DFT results

Nb5MoSn2 [P-4m2] | r2SCAN+D3(BJ)-ATM | electronic density of states near the Fermi level (within about 0.4 eV) 0.955 states/eV per atom
MgTb [Pm-3m] | SCAN+rVV10 | electronic density of states near the Fermi level (within about 0.4 eV) 2.489 states/eV per atom | DOS spin polarization near E_F -63.89 % | maximum spin magnetic moment on a single atom 6.055 Bohr magnetons [lab value: ordered moment 7.34 μB (for Tb, 4.2 K, neutron diffraction)]
InGa3Al4Se8 [P3m1], neutral Ga vacancy (site 3 of 3), 48-atom cell, from the pure elements | r2SCAN+D4 | ΔE_f 2.04 eV
Hf3TiV2Ta4C10 [Pm] | DFT (PBEsol) | electronic density of states near the Fermi level (within about 0.4 eV) 0.317 states/eV per atom | ΔH_mix relative to Ti2VTa2C5 (R3m) and Hf2VTa2C5 (R3m) 5.826 meV/atom
La8Ge5Te [I-4], Sn substituting for Ge (site 1 of 2), 1 in 10 | r2SCAN meta-GGA | substitution energy E_sub 0.24 eV
FePd2Au [P4/mmm] | r2SCAN meta-GGA | electronic density of states near the Fermi level (within about 0.4 eV) 0.601 states/eV per atom | DOS spin polarization near E_F -57.63 % | maximum spin magnetic moment on a single atom 3.306 Bohr magnetons
SrGa5 [P6/mmm], (11-20) surface, 11.4 Å film | r2SCAN meta-GGA | surface energy per unit area 0.66 J/m2
Cu2ZnSnS4 [I-4], Cd substituting for Sn, 1 in 4 | DFT (PBEsol) | substitution energy E_sub 0.45 eV
(100) ordered In0.2Ga0.8As surface [I-4m2], 4.1 Å slab | HISS+SOC | electron affinity 3.48 eV
(11-20) In3AlAs2Sb2 surface [P3m1], 6.6 Å slab | HSE06 hybrid DFT | ionization potential (IP) 5.38 eV
TlSbO3 [R-3], neutral O-site vacancy (V_O), supercell of 30 atoms | HSE06 hybrid DFT | calculated largest eigenvalue gap in the neighborhood of the Fermi level 2.304 eV | calculated E_LUMO − E_HOMO 2.304 eV
(010) NiCu2Al2 surface [Cm], 3.5 Å slab | optB86b-vdW | WF 4.38 eV
LaSc5Al4 [P4/mmm], Y substituting for La, 1 in 4 | DFT (PBEsol) | electronic density of states near the Fermi level (within about 0.4 eV) 0.685 states/eV per atom
HfPtGe [Pnma], neutral interstitial Pt (Pt_i), 24-atom cell, chemical potentials of the pure elements | HSE06 hybrid DFT (remark: doubtful: it includes the strain energy of another functional's geometry) | ΔE_f 4.40 eV
(010) MgTi5N6 surface [C2/m], 13.4 Å slab | DFT (PBEsol) | WF 3.41 eV
cuprite Cu2O, Be atom occupying a Cu lattice site (Be_Cu), 12.5% Be doping | DFT-LDA | calculated E_LUMO − E_HOMO 0.000 eV
Pt2SSeTe2 [P-3m1] | r2SCAN+D3(BJ) | electronic density of states near the Fermi level (within about 0.4 eV) 0.381 states/eV per atom
TaWO4 [Cm], free-standing 2D crystal, N = 2 layers | optB88-vdW | electronic density of states near the Fermi level (within about 0.2 eV) 0.345 states/eV per atom
(001) Pt5Ag6 surface [C2/m], 13.3 Å slab | HSE12 (remark: doubtful: it includes the strain energy of another functional's geometry) | surface energy per unit area 1.20 J/m2
Cu2Ag2TiTe4 [C2] | GAM | average volume per atom 29.6 A^3/atom
stibnite Sb2S3, Be atom occupying a Sb lattice site (Be_Sb) (5-fold site), 1 in every 16 substituted | r2SCAN+rVV10 | calculated largest eigenvalue gap in the neighborhood of the Fermi level 1.472 eV | calculated E_LUMO − E_HOMO 0.000 eV [lab value: undoped Sb2S3 (Pnma): band gap 1.7 eV (0 K)]
BaLaAu2Zn2 [P-3m1], Ga atom occupying a Zn lattice site (Ga_Zn), 25% Ga doping | DFT-LDA | electronic density of states near the Fermi level (within about 0.4 eV) 0.740 states/eV per atom
(110) Sc4FeZn3 surface [P4/mmm], 9.1 Å slab | MACE-MPA-0 (machine-learned potential) | surface energy per unit area 1.29 J/m2
Te [P212121], (010) surface, 4.2 Å film | WC | ionization potential (IP) 4.82 eV [lab value: Te (P3121): ionisation energy 4.9 eV (photoemission threshold)]
Cs2LiCrI6 [P-3m1], Se atom occupying an I lattice site (Se_I), 1 in every 18 substituted | r2SCAN meta-GGA (remark: doubtful) | net spin magnetization integrated over the cell 8 Bohr magnetons | maximum spin magnetic moment on a single atom 3.192 Bohr magnetons
Fr2ScTlBr6 [Fm-3m], I atom occupying a Br lattice site (I_Br), 1 in every 24 substituted | DFT (PBEsol) | substitution energy E_sub 0.57 eV
IrBiSb [P21/c] | HSE06 hybrid DFT | calculated band-gap energy 0.23 eV
Ti3N [P6322], neutral Ar interstitial (Ar_i), nitrogen-rich, 24 atoms/cell | DFT (PBEsol) | ΔE_f 5.89 eV
Ca2MgAu [P4/mmm] | HSE06 hybrid DFT (remark: doubtful: it includes the strain energy of another functional's geometry) | formation energy from the elements -0.39 eV atom⁻¹
MoW3Cr9 [R3m] | PET-OMat-S (machine-learned potential) | Hill shear modulus 69.79 GPa | VRH Young's modulus 190.8 GPa | highest Gamma-point phonon wavenumber of the calculated cell 381.9 cm⁻¹ | ΔH_mix relative to W4Cr9 (R-3m) and Mo4Cr9 (R-3m) 0.852 meV/atom | Voigt-Reuss-Hill Poisson ratio ν_VRH 0.367 | isotropic aggregate V_P 5.525 km s⁻¹
ordered Si0.5Ge0.125Sn0.375 [Pmm2] | r2SCAN meta-GGA | cell length a 4.170 Å | b-axis length 8.248 Å | c-axis lattice parameter 5.931 Å
Ru4BeSn7 [Cm], middle pair | WC (remark: doubtful: it includes the strain energy of another functional's geometry) | pair interaction energy (negative = attractive) -0.289 eV